monoclinic Au7Ga2In2 (space group C2/m)
functional: BEEF-vdW
remark: doubtful: it relaxed to a cell whose proportions differ from the given one's by over 8%
V/N: 21.6 A^3/atom

rhombohedral Ag3AsO4 (space group R3c)
functional: HSE06
remark: doubtful
V/N: 14.8 A^3/atom
observed: Ag3AsO4 (P-43n): volume = 14.31 Å³/atom (diffraction)

tetragonal Pb2Ru (space group P4/mmm)
functional: r²SCAN+SOC
V/N: 24.1 A^3/atom

monoclinic Si2Zr (space group P2_1/m)
functional: SevenNet-l3i5 (machine-learned potential)
V/N: 16.9 A^3/atom
observed: Si2Zr (Cmcm): volume = 16.71 Å³/atom (diffraction)

orthorhombic BiSc4Te3 (space group Cmmm)
functional: r²SCAN
V/N: 26.0 A^3/atom

monoclinic NiPtS4 (space group P2/m)
functional: rev-vdW-DF2
V/N: 16.6 A^3/atom

orthorhombic Ag2Al (space group Fmmm)
functional: MACE-MPA-0 (machine-learned potential)
V/N: 16.8 A^3/atom

Hf4C3N (space group P4/mmm)
functional: PET-MAD-S 1.6 (machine-learned potential)
V/N: 12.3 A^3/atom

tetragonal Cu4NbTi4W3 (space group I4mm)
functional: r²SCAN
V/N: 14.8 A^3/atom

monoclinic C7Cr8P (space group C2)
functional: r²SCAN
V/N: 8.5 A^3/atom

monoclinic Cl5Cs2Tl3 (space group C2/m)
functional: PET-OMat-S (machine-learned potential)
V/N: 39.0 A^3/atom

Sc5TiAs6 (space group C2/m)
functional: r²SCAN
V/N: 19.9 A^3/atom

orthorhombic LaSiZn3 (space group Fmm2)
functional: PBEsol
V/N: 18.2 A^3/atom

orthorhombic Ba2GaSe (space group Cmcm)
functional: r²SCAN
V/N: 37.2 A^3/atom

ZrBi (space group P4/nmm)
functional: PET-OMAD-S (machine-learned potential)
V/N: 24.4 A^3/atom
observed: ZrBi (Cmcm): volume = 24.80 Å³/atom (293 K, diffraction)

hexagonal Cd3SSeTe (space group P6_3mc)
functional: PBEsol
V/N: 28.9 A^3/atom

CuTiGe (space group I4/mmm)
functional: r²SCAN
V/N: 14.5 A^3/atom

monoclinic Ga5Ru2Sr (space group C2/m)
functional: r²SCAN+D3(BJ)-ATM
V/N: 18.3 A^3/atom

Mg2RhIn (space group Cmcm)
functional: SevenNet-0 (machine-learned potential)
V/N: 18.2 A^3/atom

monoclinic GaLiS2 (space group Cm)
functional: PBEsol
V/N: 17.8 A^3/atom
observed: GaLiS2 (Pna21): volume = 19.90 Å³/atom (diffraction)

monoclinic S2SbSnY4 (space group P2/m)
functional: LDA
V/N: 23.8 A^3/atom

SrMg2InGe (space group I4mm)
functional: PET-OMat-S (machine-learned potential)
V/N: 26.1 A^3/atom

monoclinic HfHgLi4 (space group C2/m)
functional: PBEsol
V/N: 18.1 A^3/atom

tetragonal FePd4 (space group I4/m)
functional: r²SCAN
V/N: 14.5 A^3/atom